We ran OFR2 on Tl2Cu2SnS4 in Ibam and found that its calculated direct gap E_g^dir is 0.63 eV. When rhombohedral PrAlO3 is calculated with rVV10, the volume per atom is 11.1 Å3/atom. When it is measured, the volume is 10.78 Å³/atom (diffraction). When rutile IrO2 is calculated with RPBE, the net magnetic moment μ is 0.00 μ_B/atom. We ran HSEsol on spinel-type K2Hg(CN)4 and found that its bulk modulus B is 16 GPa. When KAg2SbS3 in P-1 is calculated with MS2, the lattice parameter a is 6.726 angstrom, the unit cell dimension b is 9.423 angstrom, the c-axis lattice parameter is 10.948 angstrom, the lattice angle α is 91.10 °, the interaxial angle β is 93.21 ° and the lattice angle γ is 90.64 °. When Heusler Mn2VAl in Fm-3m is calculated with r²SCAN, the site-resolved spin magnetic moment of Mn is 3.31 Bohr magnetons. In the lab, it shows an ordered moment of 1.5 μB (for Mn, give or take 0.3, by neutron diffraction). When perovskite GdScO3 is calculated with r2SCAN+rVV10, with HSE06's ε∞, the static k value is 24.7. In experiments on GdScO3 (Pnma), the static permittivity is 21 (orthorhombic perovskite, single crystal, 298 K). We ran LDA on HgTe in F-43m and found that its enthalpy of formation is -0.13 eV/atom. In the lab, it shows a formation enthalpy of -7.6 kcal/mol (298 K).